Calculated properties

We ran r²SCAN+U on VFe$_2$O$_5$ (No. 15) and found that its density is 4.10 g/cm³.

When AlLiSCl$_2$ (No. 9) is calculated with DFT (r2SCAN), the density is 1.94 g/cm³ and the atomisation energy per atom is 3.85 eV atom⁻¹.

When ScKS$_2$ (No. 166) is calculated with hybrid DFT (HSE06), the volume per atom is 23.0 Å3/atom. In experiments on it, the volume is 22.76 Å³/atom (292 K, diffraction).

We ran DFT (r2SCAN) on MnK$_2$IO$_6$ (No. 139) and found that its heat of formation is -1.27 eV atom⁻¹.

We ran DFT (r2SCAN) on CrRbSe (No. 129) and found that its magnetization M is 0.00 μB per atom.

We ran r²SCAN+U on CoLi$_4$O$_4$ (No. 63) and found that its volume per atom is 9.6 Å3/atom.

When BaBi2O4 (P4/mmm) is calculated with r²SCAN+rVV10, the heat of formation is -1.71 eV atom⁻¹.

When β-zinc pyrovanadate is calculated with DFT (PBE), the computed band gap E$_g$ is 2.30 eV.

We ran r²SCAN+rVV10 on ZrSc$_2$BaTe$_6$ (No. 149) and found that its computed band gap E$_g$ is 0.51 eV.

We ran r²SCAN+D4 on O2H4I3Cl (Pm) and found that its heat of formation is -0.61 eV atom⁻¹.

We ran DFT (r2SCAN) on Tl$_2$CsF$_3$ (No. 144) and found that its volume per atom is 24.6 Å3/atom.

We ran r²SCAN+U+rVV10 on Fe$_3$Tl$_4$Cl$_{12}$ (No. 12) and found that its maximum atomic magnetic moment μ$_{max}$ is 3.98 μB, its saturation magnetic polarisation J$_s$ is 0.00 T and its ferromagnetic stabilization energy relative to the lowest competing magnetic order is -77 meV per magnetic atom.

We ran DFT (r2SCAN) on GaZnGd (No. 194) and found that its volume per atom is 20.5 Å3/atom.

When LiNiF3 (P1) (transition: Curie) is calculated with r²SCAN+rVV10 fit to orders, mean field, the T$_C$^MFA (total-energy mapping) is 84 K.

When ordered Ga$_{0.5}$Al$_{0.5}$BO$_3$ (No. 15) is calculated with DFT (r2SCAN), the G is 165.1 GPa and the E is 407 GPa.

We ran DFT (r2SCAN) on ordered Cs$_{0.5}$Rb$_{0.5}$Te (No. 26) and found that its r2SCAN electronic dielectric constant is 5.22.

When normal spinel magnesium aluminum oxide is calculated with hybrid DFT (HSE06), the computed band gap E$_g$ is 7.21 eV.

When NiGeTe (No. 166) is calculated with r²SCAN+rVV10, the volume per atom is 19.0 Å3/atom.

We ran DFT (r2SCAN) on ZnCu$_2$Na$_2$Te$_3$ (No. 186) and found that its G is 20 GPa and its E is 51 GPa.

When AlMgSi (No. 62) is calculated with DFT (r2SCAN), the G is 36 GPa and the E is 93 GPa.

When SiPNCl$_6$ (No. 2) is calculated with r²SCAN+rVV10, the computed band gap E$_g$ is 3.91 eV.

When V$_2$O$_3$F (No. 38) is calculated with r²SCAN+U, the computed band gap E$_g$ is 0.00 eV.

We ran r²SCAN+U+rVV10 on MnMoI6 (P312) and found that its density is 5.35 g/cm³, its energy relative to the most stable decomposition products is 57 meV atom⁻¹ and its N(E$_F$) is 0.72 per eV per atom.

When Fe$_2$Mn$_3$SiO$_8$ (No. 44) is calculated with r²SCAN+U, the heat of formation is -2.05 eV atom⁻¹.